Computed values

Compound  Space group  System  Functional  Remark  Result  measured
orthorhombic cesium tetrabromoaluminate (CsAlBr₄)  Pnma, orthorhombic  neutral vacancy on the bromine sublattice (site 2 of 3), 24-atom cell, from the pure elements  PBE+D4  doubtful: it includes the strain energy of another functional's geometry  formation enthalpy 3.53 eV  -
wurtzite zinc sulphide  P6₃mc, hexagonal  -  MACE-MPA-0 (machine-learned potential)  -  V/N 20.3 Å3/atom  volume 19.81 Å³/atom (diffraction)